Computed values

Compound	Space group	Case	Theory	Remark	Result	observed
ordered Ta$_{1.5}$Nb$_{0.5}$Mo	I4/mmm	I4/mmm site ordering, fraction of unlike pairs = 56%	WC	-	electronic DOS in a window of about ±0.4 eV centered on the Fermi energy 1.000 states/eV per atom	-
TiMo2Si3Ge3	C2	-1.2% uniaxial strain along [010]	DFT-LDA	-	electronic DOS in a window of about ±0.2 eV centered on the Fermi energy 0.385 states/eV per atom	-
BaAgBi	P6$_{3}$/mmc	biaxial ε$_{∥}$ = +1.5%, (11$\bar{2}$0) plane	DFT (PBEsol)	-	length of lattice vector a 4.966 Å; c 9.259 Å; theoretical density 7.721 g/cc; ⟨d$_{NN}$⟩ 3.112 Å; shortest Ba–neighbor distance in the first coordination shell 3.650 Å; maximum first-shell bond length around barium 3.714 Å	unstrained BaAgBi (P63/mmc): a = 4.949, c = 9.132 Å (powder XRD)
MoCuO4	Cmmm	-	revTPSS	-	total magnetic moment per atom 0.1 Bohr magnetons per atom	-
La$_{6}$P$_{2}$SbAs$_{3}$	Cm	-	DFT (PBEsol)	-	electronic DOS in a window of about ±0.4 eV centered on the Fermi energy 0.224 states/eV per atom	-
CHN5O3	Cc	-	HSE06+D3	doubtful	hole effective mass m$_{h}$* harmonically averaged over directions 4.851 m₀	-
BiAlCl$_{6}$	R$\bar{3}$	-	TASK	-	computed bandgap 4.5 eV	-
Ge$_{2}$Bi$_{2}$S$_{2}$Te$_{3}$	R3m	biaxial ε$_{∥}$ = -0.8%, (0001) plane	HSE06 hybrid DFT	-	computed minimum vertical band gap 1.062 eV	-
NiAs-type PtBi	P6$_{3}$/mmc	-	PET-OMat-S (machine-learned potential)	-	heat of formation -0.3 eV atom⁻¹	-
C$_{7}$H$_{4}$Cl$_{2}$O	P2$_{1}$	-	DSH	-	computed minimum vertical band gap 5.293 eV	-
Sc$_{2}$Pd$_{6}$B	Fm$\bar{3}$m	-	HSE06 hybrid DFT	-	computed bandgap 0.0 eV	-
Ru$_{4}$IrPtNi$_{2}$Al$_{8}$	Fmm2	-	DFT (PBEsol)	-	heat of formation -0.8 eV atom⁻¹	-
Ta$_{9}$Cu	Cmmm	under 3 GPa pressure	r2SCAN meta-GGA	-	maximum first-shell bond length around tantalum 3.336 Å; volumetric strain -1.490 %	-
MnAt$_{2}$	C2/m	-	TPSSh	-	highest spin magnetic moment among all atomic sites 4.470 μ_B	-
Pb3CdSnS5	R3m	-	MACE-MPA-0 (machine-learned potential)	without LO-TO splitting	ω$_{max}$(Γ) 249 1/cm	-
BeAg2SnTe4	Ama2, orthorhombic	-	HSE06 hybrid DFT	-	computed minimum vertical band gap 0.589 eV	-
WMo$_{3}$S$_{6}$Se$_{2}$	Imm2	under 0.5 GPa pressure	HSE06 hybrid DFT	-	computed bandgap 1.2 eV	-
SbO$_{2}$	I4$_{1}$/amd	-	PET-OMAD-S (machine-learned potential)	-	volume 16 Å3/atom	SbO2 (Pna21): volume 12.83 Å³/atom (diffraction)
Zn2CdHg2Se2Te3	P1	P1 order with 59% unlike pairs	r2SCAN meta-GGA	-	electron effective mass m* 0.05 m₀	-
Sc$_{2}$Cu$_{11}$AuIn$_{2}$	I4/mmm	-	PET-OMat-S (machine-learned potential)	-	C44 58.32 GPa; Poisson's ratio (Voigt–Reuss–Hill average) 0.360; isotropic aggregate V$_{P}$ 4.231 km s⁻¹; shear sound speed (polycrystalline) 1.979 km s⁻¹; Debye temperature (elastic) 271.1 K	-
IrAlO$_{4}$	P$\bar{4}$2$_{1}$m	-	TM	doubtful: it includes the strain energy of another functional's geometry	total-energy difference E − E(ordered I41md) 10.09 meV/atom	-
CuZnS2O8	C2/m	+0.75% biaxial strain in the (001) plane	SevenNet-l3i5 (machine-learned potential)	-	E$_{strain}$ 0.548 meV/atom; mean in-plane stress σ$_{∥}$ (positive = tensile) 0.995 GPa	-
Y$_{2}$PdAu$_{3}$Ga$_{4}$	P$\bar{4}$m2	-	PET-OMat-S (machine-learned potential)	without LO-TO splitting	ω$_{max}$(Γ) 228 1/cm	-
AuIn	Pnma	ε_[100] = +2.4%, uniaxial	r2SCAN meta-GGA	-	electronic DOS in a window of about ±0.2 eV centered on the Fermi energy 0.302 states/eV per atom; uniaxial stress σ (positive in tension) 0.486 GPa	-
Cd6SSe2Te3	C2/m	-	DFT (PBEsol)	-	electronic DOS in a window of about ±0.4 eV centered on the Fermi energy 0.306 states/eV per atom	-
Ag2Cr3TaS8	R-3m	spins parallel	r2SCAN meta-GGA	-	total magnetic moment per atom 0.6 Bohr magnetons per atom	-
CoFe$_{2}$Ni$_{9}$	P4/mmm	fixed CoPd$_{2}$Ni$_{9}$ cell	DFT (PBEsol)	-	electronic DOS in a window of about ±0.4 eV centered on the Fermi energy 1.133 states/eV per atom; spin polarization near E$_{F}$ -68.55 %; highest spin magnetic moment among all atomic sites 2.872 μ_B	-
HfSn$_{2}$S$_{6}$	-	2D form, biaxial strain ε$_{∥}$ = +4.8%	DFT (PBEsol)	-	electron effective mass m* 1.16 m₀	-
NiPdZn$_{10}$	Imm2	-	HSE06 hybrid DFT	doubtful: it includes the strain energy of another functional's geometry	heat of formation -0.2 eV atom⁻¹	-
Ru2ZnGa	I4/mmm	on the lattice of Fe2ZnGa	HISS	-	computed bandgap 0.0 eV	-
rutile GeO2	P42/mnm	+1% uniaxial strain along [100], other dimensions held	PBE0@PBE	-	computed bandgap 4.1 eV	unstrained GeO2 (rutile, P42/mnm): band gap 4.68 eV
HgCN2	P21/c	at 4 GPa	r2SCAN+rVV10	-	computed minimum vertical band gap 2.277 eV	-